{"compound": "LiNiLa₂Sb₄", "space_group": "P4̄m2", "method": "DFT-r2SCAN", "volume [Å³ per atom]": 25.1}
{"compound": "Pb₂Na₂Cl₃I₃", "space_group": "P4̄m2", "system": "at 2 GPa", "method": "PET-OMat-S+D3(BJ) (machine-learned potential)", "volume [Å³ per atom]": 37.4}
{"compound": "Al₃PtCoRu", "space_group": "P4mm", "method": "DFT-PBE", "volume [Å³ per atom]": 13.3}
{"compound": "WSn₂SiO₈", "space_group": "R3m", "system": "at 2 GPa", "method": "PET-MAD-S 1.6 (machine-learned potential)", "volume [Å³ per atom]": 25.4}
{"compound": "Si₂CO₆", "space_group": "C2", "system": "-1.5% biaxial strain in the (001) plane", "method": "PET-OMat-S (machine-learned potential)", "volume [Å³ per atom]": 10.5}
{"compound": "Cu₄Ag₂PtNi", "space_group": "P4/mmm", "system": "-1.2% biaxial strain in the (001) plane", "method": "EAM (force field)", "volume [Å³ per atom]": 13.5}
{"compound": "Sn₃SiO₈", "space_group": "Cmmm", "system": "at 15 GPa", "method": "DFT (LDA)", "volume [Å³ per atom]": 10.3}
{"compound": "Hg4SSe3", "space_group": "P3m1", "method": "Stillinger-Weber (force field)", "volume [Å³ per atom]": 27.3}
{"compound": "nickel germanide", "space_group": "Pm3̄m", "method": "PET-OMAD-S (machine-learned potential)", "volume [Å³ per atom]": 12.6, "measured": "NiGe (Pnma): volume = 13.40 Å³/atom (diffraction)"}
{"compound": "sodium lanthanum titanate", "space_group": "Amm2", "method": "DFT-PBEsol", "volume [Å³ per atom]": 11.6}
{"compound": "indium phosphide", "space_group": "R3̄m", "method": "DFT-PBEsol", "volume [Å³ per atom]": 25.8, "measured": "InP (F-43m): volume = 25.27 Å³/atom (diffraction)"}
{"compound": "Sn₂CaSb₂", "space_group": "P3̄m1", "method": "DFT-PBE", "volume [Å³ per atom]": 33.4}